{"compound": "Mg3Ni4MnO8", "space_group": "I4/mmm", "method": "r2SCAN+U", "shear modulus [GPa]": 112, "Young's modulus [GPa]": 280}
{"compound": "TiTa2Sb", "space_group": "P4/nmm", "method": "r²SCAN", "shear modulus [GPa]": 23, "Young's modulus [GPa]": 60}
{"compound": "CuGaO2", "space_group": "Pna21", "system": "(100) surface", "method": "r2SCAN+rVV10", "surface energy [J/m2]": 1.02}
{"compound": "InVI3", "space_group": "Cmcm", "method": "r2SCAN+rVV10", "volume [Å³/atom]": 33.4}
{"compound": "Sr2SbO2(PO4)", "space_group": "Cmc21", "method": "r²SCAN", "net moment [μB/atom]": 0.00}
{"compound": "RhCuAs", "space_group": "Pnma", "system": "(100) surface", "method": "r²SCAN", "adsorption energy of whole CH4 in r2SCAN [eV]": -0.10}
{"compound": "(0001) Sc2TeSe2 surface", "space_group": "R-3m", "method": "r2SCAN+rVV10", "ionization energy [eV]": 6.01}
{"compound": "LaTh2Ru3", "space_group": "Pmmn", "method": "r²SCAN", "volume [Å³/atom]": 22.5}
{"compound": "Ca3GeSe2S2", "space_group": "Pmn21", "method": "r2SCAN+rVV10", "density [g/cm³]": 3.65, "energy above competing phases [meV/atom]": 36, "cohesive energy [eV/atom]": 4.63}
{"compound": "La2Si", "space_group": "Pnma", "method": "r²SCAN", "net moment [μB/atom]": 0.60}
{"compound": "Zn2SbN3", "space_group": "Imm2", "method": "HSE", "calculated least direct gap [eV]": 1.02, "calculated band gap with spin-orbit coupling [eV]": 0.98, "expt.": "Zn2SbN3 (alloy, P63mc): band gap = 1.55 eV (film, 4.25 K, near-band-edge photoluminescence)"}
{"compound": "Ti5GeO12", "space_group": "I-4m2", "method": "r2SCAN+U", "density [g/cm³]": 4.10, "energy above competing phases [meV/atom]": 22}